Calculated properties

Q: What does hybrid DFT (HSE06) give for a free-standing 2D crystal of GeSb2SeTe3 (remark: doubtful: the k-points may have missed a band edge, or a crossing of bands)?
A: The theoretical energy gap is 0.47 eV.

Q: What does DFT (PBEsol) give for AuFeTe2 [P-6m2, #187] (2 GPa)?
A: The theoretical energy gap is 0.00 eV.

Q: What does hybrid DFT (HSE06) give for SnGe2SiO8 [P3m1]?
A: The theoretical energy gap is 4.66 eV.

Q: What does DFT (PBEsol) give for HfFeGe [P-62m]?
A: The theoretical energy gap is 0.00 eV.

Task: estimate the PBE+D3 result for a free-standing 2D crystal of Bi3SbTe6.
Answer: theoretical energy gap 0.89 eV

Q: What does DFT (PBEsol) give for D022 TiAl3 (under biaxial strain of +3% in the (001) plane, other dimensions fixed)?
A: The theoretical energy gap is 0.00 eV.
When unstrained TiAl3 (phase not stated) is measured, the band gap is 0 eV (metallic, no gap).

Task: estimate the HSE06@PBE result for monoclinic ZrO2 ([010] axis strained by +2%, remaining dimensions unchanged).
Answer: theoretical energy gap 5.55 eV
Experimentally, unstrained ZrO2 (P21/c) has a band gap of 5.5 eV.

Q: What does DFT (PBEsol) give for zinc-blende CdO (-2% biaxial strain parallel to (110))?
A: The theoretical energy gap is 0.00 eV.
When unstrained CdO (phase not stated) is measured, the band gap is 0.84 eV (100 K, indirect, thermoreflectance).

Q: What does DFT (LDA) give for In3P2As [I-4m2] (+1.6% biaxial strain in the (100) plane, other dimensions held)?
A: The theoretical energy gap is 0.00 eV.

Q: What does HSE06@PBE give for MgSnZn2O4 [Cm, #8] (uniaxially strained by +4.5% along [001])?
A: The theoretical energy gap is 1.92 eV.

Q: What does rSCAN give for NiAl5 [C2/m, #12]?
A: The theoretical energy gap is 0.00 eV.

Task: estimate the optB88-vdW result for GaB5N3Sb3 [C2, #5] (6 GPa).
Answer: theoretical energy gap 0.00 eV